| Crystal | Symmetry | Method | Result | observed |
|---|---|---|---|---|
| YSc(BO3)2 | R-3 | HSE06 | calculated least direct gap 6.61 eV | - |
| calcite-type vanadium borate | - | r²SCAN+U | calculated least direct gap 1.21 eV | - |
| Li2CdGeS4 | I-4 | HSE06 | calculated least direct gap 3.78 eV; calculated band gap with spin-orbit coupling 3.75 eV | Li2CdGeS4 (Pmn21): optical gap 3.1 eV (at an unstated temperature, by diffuse reflectance) |
| Sc2WO6 | P42/mnm | HSE06 | calculated least direct gap 3.95 eV | - |
| zinc metagermanate ilmenite | - | HSE06 | calculated least direct gap 4.61 eV | - |
| ZnMnTi2O6 | R3 | r²SCAN+U | calculated least direct gap 2.51 eV | - |
| RbInTe2 | I4/mcm | HSE06 | calculated least direct gap 2.24 eV; density 5.01 g/cm³; energy above competing phases -53 meV/atom | - |
| YO(OH) | P21/m | HSE06 | calculated least direct gap 5.87 eV | - |